Computed values

At the r2SCAN+rVV10 level, GaAlS3 (Imma) shows a density of states within about 0.2 eV of the Fermi level of 0.066 states/eV per atom.
According to HSE06@PBE, RuLaCa2O6 (R-3) (remark: not the ground state) has a largest spin moment on one atom of 2.001 μB.
At the WC level, Li3BIn (Pm-3m) (remark: doubtful) shows a density of states within about 0.2 eV of the Fermi level of 0.545 states/eV per atom.
According to MACE-MPA-0 (machine-learned potential), tungsten digermanide (I4/mmm) (-0.75% [001] uniaxial strain) has an energy relative to the unstrained cell of 0.861 meV/atom and a uniaxial stress, positive in tension of -2.400 GPa.
According to PBE+D3(BJ), GaScTe3 (P3m1) has a theoretical band gap of 0.00 eV.
At the PBE+D3 level, Cd2SSe (P3m1) shows a mean electron mass of 0.08 electron masses.
At the r2SCAN level, La (Im-3m) (at 2 GPa) shows a density of states within about 0.2 eV of the Fermi level of 2.676 states/eV per atom and a mean Fermi velocity of 3.114 10⁵ m/s.
At the PBE level, ZnTe (P6422) shows an energy relative to the zinc blende structure of 153.4 meV/atom.
According to PBE, NiPtGeSi (P2_1/m) has a volume of 14.6 Å³ per atom.
According to GLLB-SC, RbCsSiBrI5 (Imm2) ((001) plane strained biaxially by +0.8%) has a mean electron mass of 0.37 electron masses.
According to HSE06@PBE, Ba2ZnBi2 (Ibam) (-1.5% biaxial strain in the (010) plane) (remark: doubtful: the step to a band edge, which was taken from another method's bands, may not hold here) has a theoretical smallest direct gap of 0.731 eV.
According to HSE06, TaNbSb2O10 (Pm) has a theoretical band gap of 3.02 eV.
At the rev-vdW-DF2 level, Ti4STe7 (Pm) (lattice fixed to that of Mo4STe7) shows a mean distance to the nearest neighbour of 2.657 Å and a mean distance from the Ti site to its 6 nearest neighbours of 2.715 Å.
At the GFN1-xTB (tight binding) level, Sn3GeSi6 (R3m) shows an elastic constant C44 of 24.11 GPa.
According to MACE-MPA-0+D3(BJ) (machine-learned potential), indium trifluoride (Pm-3m) has a lowest optical phonon at the zone centre (negative if imaginary) of 111.7 cm⁻¹.
At the PBEsol level, wurtzite AlSb (P63mc) (-1.5% biaxial strain in the (0001) plane) shows a theoretical band gap of 0.95 eV. When unstrained AlSb (F-43m) is measured, the band gap is 1.63 eV (300 K, bulk).
According to MEAM (force field), CoFe15 (Pm-3m) (-1% [001] uniaxial strain) has an energy relative to the unstrained cell of 0.490 meV/atom and a uniaxial stress, positive in tension of -1.346 GPa.
At the GFN1-xTB (tight binding) level, SnPb4Se5 (I4/mmm) (-1.6% [001] uniaxial strain) shows a volume of 24.8 Å³ per atom.
At the PBE level, Nb2Ta2CN3 (P3m1) shows an energy of formation of -0.99 eV per atom.
According to PW91, Ga4AgAu (Pmn2_1) has a density of states within about 0.4 eV of the Fermi level of 0.330 states/eV per atom.
At the PBEsol level, FeCrP2 (P-3m1) shows a volume of 11.9 Å³ per atom.
At the PBE+D3(BJ) level, Hf2S2TeSe (P3m1) shows a density of 7.230 g/cm³, a mean distance to the nearest neighbour of 2.617 Å, a lattice constant a of 3.693 Å, a lattice constant c of 24.40 Å and a mean distance from the Hf site to its 6 nearest neighbours of 2.657 Å.
At the PET-OMat-S (machine-learned potential) level, InGa2As2Sb (Imm2) shows a shear modulus (Hill average) of 28.07 GPa, a Young's modulus (Hill average) of 70.80 GPa, a Poisson's ratio (Hill average) of 0.261, a Vickers hardness (empirical estimate) of 4.238 GPa, a longitudinal speed of sound in a polycrystal of 4.064 km/s and a transverse speed of sound in a polycrystal of 2.310 km/s.
According to PBEsol, PdIrMn2 (C2/m) ((001) plane strained biaxially by -1%) has a net moment of 0.00 μB per atom.
At the PBEsol level, In4As3Sb (Cm) (-1.6% [100] uniaxial strain) shows a lattice constant a of 14.30 Å, a lattice constant b of 4.395 Å, a lattice constant c of 7.634 Å, a density of 5.659 g/cm³, a mean distance to the nearest neighbour of 2.644 Å and a shortest distance from In to its first shell of neighbours of 2.613 Å.
At the PBEsol level, NaPd3 (I4/mmm) shows a lattice constant a of 3.940 Å, a lattice constant c of 7.913 Å, a density of 9.250 g/cm³, a mean distance to the nearest neighbour of 2.786 Å, a shortest distance from Pd to its first shell of neighbours of 2.786 Å and a longest distance from Pd to its first shell of neighbours of 2.792 Å.
At the r2SCAN level, rock-salt PbTe (Fm-3m) (at 1 GPa) shows a volume of 33.9 Å³ per atom. As measured, PbTe (Fm-3m) at ambient pressure has a volume of 33.36 Å³/atom (120 K, diffraction).
At the MACE-MPA-0 (machine-learned potential) level, Al2CS (P3m1) (-2.4% biaxial strain in the (11-20) plane) shows an energy relative to the unstrained cell of 11.72 meV/atom and a mean in-plane stress, positive in tension of -5.067 GPa.
At the r2SCAN level, HgZnSe2 (P3m1) shows a bulk modulus of 55 GPa.
At the PBE level, NiAlCo2 (P-6m2) shows a density of states within about 0.2 eV of the Fermi level of 1.186 states/eV per atom, a mean Fermi velocity of 1.896 10⁵ m/s, a spin polarisation near the Fermi level of -63.85 %, a largest spin moment on one atom of 1.403 μB, a Drude plasma energy (mean over directions) of 4.753 eV and a Drude plasma energy (in the basal plane) of 4.864 eV.
According to PBEsol, CrTlTe2 (P4/mmm) has a net moment of 1.05 μB per atom.
At the SCAN level, ZrHfS4 (Pc) (remark: doubtful: it includes the strain energy of another functional's geometry) shows an energy of formation of -1.73 eV per atom.